- Ba2N (R-3m): PET-OMAD-S (machine-learned potential) atomic volume 35 Å3/atom [experimental value: volume = 35.03 Å³/atom (293 K, diffraction)]
- ZrTi2N3 (#71): LDA electronic density of states near the Fermi level (within about 0.2 eV) 0.416 states/eV per atom
- MgZn3O4 (#121), substitutional In on the Zn site (site 2 of 2), substituted fraction x = 1/12: r2SCAN (remark: doubtful: it includes the strain energy of another functional's geometry) substitutional energy 1.2 eV
- lead difluoride(0 0 1) slab (#19), t_film = 8.0 Å: HSEsol valence band maximum below the vacuum level 7.4 eV
- tantalum metal (#229), neutral interstitial Ta, 32-atom simulation cell, with respect to the elemental phases: r2SCAN energy of formation 6.9 eV
- WMoS2Se2 (P-6m2), Ga substituting for W, 1 in 4: LDA (remark: doubtful: the moment doesn't fit the electron count, so bands are partly filled on this k-mesh) total magnetization of the cell 0.502 μB, maximum local spin moment 0.041 μB
- Sc2InAlO6 (R3): r2SCANh computed largest spacing between adjacent energy levels near the Fermi level 5.439 eV, computed energy gap between occupied and unoccupied states 5.439 eV
- AgAl3 (#12): MACE-MPA-0 (machine-learned potential) atomic volume 17 Å3/atom